DFT results

BaCaTiNbO$_6$ (P4mm), at 5 gigapascals by DFT (PBE) → density of states at the Fermi energy 0.210 states/eV per atom
trigonal Te (P3$_2$21), ε_[1$\bar{1}$00] = +0.8%, uniaxial by r2SCAN+D3(BJ) → mean atomic volume 33.9 A^3/atom [experiment: unstrained Te (P3121): volume 33.94 Å³/atom (diffraction)]